Computed values

We ran DFT (r2SCAN) on Sc2In2GaN5 [R3m] and found that its ρ is 6.644 g cm⁻³, its nearest-neighbor distance averaged over all atoms is 2.236 Å, its lattice parameter a is 3.207 Å, its unit-cell edge length c is 38.66 Å and its mean bond length between the Ga site and its 6 nearest neighbours is 2.190 Å. We ran DFT-PBEsol on LaAgCdSb2 [P3m1] (+1.5% shear strain between [11-20] and [1-100]) and found that its frequency of the lowest Γ-point optical mode (negative values denote imaginary frequencies) is 42.05 cm^-1. We ran DFT (LDA) on In5Ga2P3As4 [R3m] and found that its computed E_gap is 0.00 eV. We ran PET-MAD-S 1.6 (machine-learned potential) on Pt3AuZn4 [P4/mmm] and found that its B0 is 150 GPa. We ran optB88-vdW on MgRuPdIn [F-43m] (under biaxial strain of -2.4% in the (111) plane, other dimensions fixed) and found that its average DOS within approximately ±0.2 eV of the Fermi level is 0.426 states/eV per atom, its average electron speed at the Fermi level is 5.433 10⁵ m/s, its E_strain is 19.85 meV per atom and its average in-plane stress (tensile positive) is -8.488 GPa. We ran rigid-ion Morse (force field) on orthorhombic gadolinium scandate (+3% axial strain in the [100] direction) and found that its E_strain is 8.316 meV per atom and its longitudinal stress in uniaxial tension (+) or compression (−) is 6.958 GPa. When CoInSi [P21/m] is calculated with PET-OMat-S (machine-learned potential) (remark: without LO-TO splitting), the highest optical phonon frequency at Γ is 400 cm^-1. We ran DFT (r2SCAN) on MgScNO [P4/mmm] (external pressure of 2.5 GPa) and found that its relative volume variation is -1.278 %. We ran DFT-PBEsol on iridium [I4/mmm] (remark: doubtful: the cell is unstable against strain in DFT) and found that its C11 is 323.1 GPa, its C12 is 473.9 GPa, its C13 is 217.4 GPa, its C33 is 801.0 GPa and its C44 is 195.9 GPa. When Ba2ScRuO6 [R-3m] (constrained to the Ba2LaRuO6 lattice) is calculated with DFT (r2SCAN) (remark: doubtful: differences from other cells or methods may come from unequal k-meshes, smearings or other settings), the maximum local spin moment is 1.662 μ_B. When unstrained Ba2ScRuO6 (Fm-3m) is measured, the ordered moment is 2.04 μB (for Ru, 3 K, neutron powder diffraction). When Mo2ZrS3Te3 [P3m1] is calculated with r2SCAN+rVV10, the E_f is -0.69 eV/atom. We ran DFT-PBEsol on MgCd3STe3 [P3m1] and found that its mean atomic volume is 31.2 Å^3/atom.